LaScAl$_2$O$_6$ [P$\bar{3}$m1]; QSGW; calculated minimum direct band gap 7.108 eV; optical transition energy (median) 12.56 eV
In$_4$AlP$_2$Sb$_3$ [Imm2]; PET-MAD-S 1.6 (machine-learned potential); G$_{VRH}$ 25.66 GPa; Hill-averaged Young's modulus 66.22 GPa; Hill-averaged Poisson ratio 0.290; empirically estimated Vickers hardness 3.875 GPa; longitudinal wave speed c$_L$ in a polycrystal 4.130 km s⁻¹; speed of sound (shear waves, polycrystal) 2.245 km s⁻¹
CuZr$_2$Sb$_3$ [P$\bar{4}$m2]; PBEsol; a 3.879 Å; lattice constant c 8.552 Å; ρ$_{calc}$ 7.890 g cm⁻³; average distance from each atom to its closest neighbor 2.859 Å; shortest Zr–neighbor distance in the first coordination shell 2.917 Å; d$_{max}$ from Zr to its first coordination shell 3.071 Å [expt.: a = 3.94 Å (powder X-ray diffraction)]
CoAu$_5$Ga$_2$Bi$_2$ [P3m1]; mBEEF (remark: doubtful: it includes the strain energy of another functional's geometry); enthalpy of formation 0.0 eV per atom
C6H9N3O2 [P21]; rVV10 (remark: doubtful); unit cell dimension b 7.133 Å [expt.: a = 5.165, b = 7.232, c = 9.496 Å (single crystal, 5 K, single-crystal X-ray diffraction, on the paper's own axes)]
MoSn$_3$S$_6$Se$_2$ [C2/m]; PBEsol; calculated E$_g$ 0.0 eV
Bi$_2$YInO$_6$ [Pc], (001) biaxial strain, ε = +1.2%; r²SCAN; E$_{strain}$ 2.279 meV per atom; ⟨σ$_∥$⟩ (tension positive) 2.223 GPa
CAsF5N2OSe2 [P21/c]; rVV10; effective mass of electrons 3.45 mₑ
B$_5$P$_2$AsSb$_2$ [Imm2]; r²SCAN; volume per atom 14 A^3/atom
Mn2Co4GeSb [P4/mmm]; WC; calculated E$_g$ 0.0 eV
Sc$_2$AsSb [Fd$\bar{3}$m]; rMS-RPBEl (remark: doubtful: it includes the strain energy of another functional's geometry); enthalpy of formation -1.2 eV per atom
ZrIrSi [P21/m]; r²SCAN; d$_{min}$(Ir–any atom) 2.432 Å
C$_6$H$_4$BrNO$_2$ [P1], at p = 2 GPa; HSE06+D3(BJ); calculated E$_g$ 3.9 eV
FeCo2Si [P4/mmm], on the lattice of FeCo2Ga; PBEsol; average distance from each atom to its closest neighbor 2.443 Å; mean distance between the silicon site and the 8 closest atoms 2.443 Å
CsTlSnF$_6$ [P312]; PBEsol (remark: doubtful); harmonic mean of the directional hole effective masses 5.009 mₑ
Ca$_4$ZnCu$_5$Sn$_2$ [Amm2]; PET-OMAD-S (machine-learned potential); lowest optical-branch frequency at the BZ center (negative for an imaginary mode) 74.77 1/cm
GeBi2Sb2Se7 [P-3m1]; rVV10 (remark: without LO-TO splitting); ω$_{max}$(Γ) 187 1/cm
Mn$_8$V$_3$CrIr$_4$ [Pm$\bar{3}$m], cell parameters taken from Ti$_8$V$_3$CrIr$_4$; PBEsol (remark: doubtful); calculated E$_g$ 0.0 eV
MgNa$_2$SnSe$_4$ [I$\bar{4}$], cell parameters taken from MgAg$_2$SnSe$_4$; HSE06; calculated minimum direct band gap 3.061 eV
InSc$_3$O$_6$ [Cm]; PBEsol; effective mass of electrons 0.62 mₑ
Ti$_2$Fe$_7$ [Fmmm]; r²SCAN (remark: doubtful); enthalpy of formation -0.1 eV per atom
YSc$_2$In$_2$N$_5$ [Immm]; LAK (remark: doubtful: it includes the strain energy of another functional's geometry); E − E(Imm2 ordering) 9.031 meV per atom
La$_4$AsS$_7$ [P$\bar{4}$m2]; r2SCAN+SOC; density of electronic states g(E) within roughly 0.4 eV on either side of the Fermi level 0.172 states/eV per atom
Hf$_4$N$_3$ [C2/m], (001) biaxial strain, ε = -1%; HSE06; calculated E$_g$ 0.0 eV
tetragonal CHN, at p = 3 GPa; HSE06+D3 (remark: doubtful); effective mass of electrons 1.37 mₑ
Nb$_2$FeIr [P4/mmm]; MACE-MPA-0 (machine-learned potential); volume per atom 16 A^3/atom
Zr$_3$IrCu$_2$Al$_3$ [P$\bar{6}$2m], at p = 12 GPa; LDA; density of electronic states g(E) within roughly 0.2 eV on either side of the Fermi level 0.801 states/eV per atom
MgZnGa$_2$Al$_2$O$_8$ [Imm2], (001) biaxial strain, ε = -1%; PBEsol; strong-absorption onset (α = 10 μm⁻¹) 4.661 eV; power reflection coefficient at 589 nm 10.29 %; n(589 nm) 1.944; optical extinction coefficient at a wavelength of 589 nm 0.000; n(193 nm) 2.106; optical extinction coefficient at a wavelength of 193 nm 0.351
Ca$_4$ZnS$_5$ [R$\bar{3}$m]; PET-MAD-S 1.6 (machine-learned potential); B$_0$ 66 GPa
NdPd2Sn2 intermetallic [No. 139], uniaxial strain ∥ [100]: -3%; r²SCAN (remark: doubtful: the cells may be in different spin or electronic states, so their differences needn't come from the stated change); volume per atom 23 A^3/atom
PbHg4S3Se2 [C2/m]; LDA; calculated E$_g$ 0.0 eV
Ta$_4$Au [I4/m]; EAM (force field) (remark: doubtful: it relaxed to a cell whose proportions differ from the given one's by over 8%); B$_0$ 166 GPa